Computed values

NiCu6 (space group R-3m) | LDA (remark: doubtful: it includes the strain energy of another functional's geometry) | formation energy from the elements: 0.1 eV atom⁻¹
tetragonal HfPd$_9$Si$_2$ (hafnium palladium silicide) (space group P4/mmm) | PET-MAD-S 1.6 (machine-learned potential) | formation energy from the elements: -0.6 eV atom⁻¹
monoclinic Lu$_2$Si$_2$O$_7$ (space group C2/m), at p = 1.5 GPa | HSE06 | volume: 12 Å³/atom [expt.: Lu2Si2O7 (C2/m) at ambient pressure: volume = 12.51 Å³/atom (293 K, diffraction)]
tetragonal intermetallic TiNb$_2$Cu (space group P4mm) | HSE06 | calculated VBM–CBM gap: 0.0 eV
rhombohedral CdZn$_4$S$_2$Se$_3$ (space group R3m), (0001) plane strained biaxially by +2.4% | HSE06 | volume: 24 Å³/atom
Pb4Sn2Se5Te (space group P3m1), at 8 GPa | optB88-vdW | volume: 27 Å³/atom
cubic intermetallic CrCu$_3$ (space group Pm$\bar{3}$m) | HSE06 (remark: not the ground state) | calculated VBM–CBM gap: 0.0 eV
Li2CuSbS4 (space group Pc) | HSE06 | photon energy at which the absorption coefficient reaches 10 μm⁻¹: 2.485 eV | power reflection coefficient at 589 nm: 22.13 % | refractive index n (λ = 589 nm): 2.777 | extinction coefficient at 589 nm: 0.004 | refractive index n (λ = 193 nm): 2.517 | extinction coefficient at 193 nm: 0.686